Computed values

formula	space group	theory	volume [Å³ per atom]	measured
ZrCuSn	F-43m, no. 216	PBE	20	-
RaSr₃	Pm-3m, no. 221	r2SCAN	61	-
Nb₂In₇C	R-3m, no. 166	PBEsol	21	-
orthorhombic ruthenium diboride	-	r2SCAN	9	volume = 8.97 Å³/atom (diffraction)
Pd4Be3Al	P4/mmm	r2SCAN	12	-
ZrSn₂O₆	P-31m, no. 162	r2SCAN+rVV10	12	-
Pr₆O₇Se₂	P31m, no. 157	r2SCAN	20	-
Cs₂PdHgH₆	I4/mmm, no. 139	r2SCAN	18	-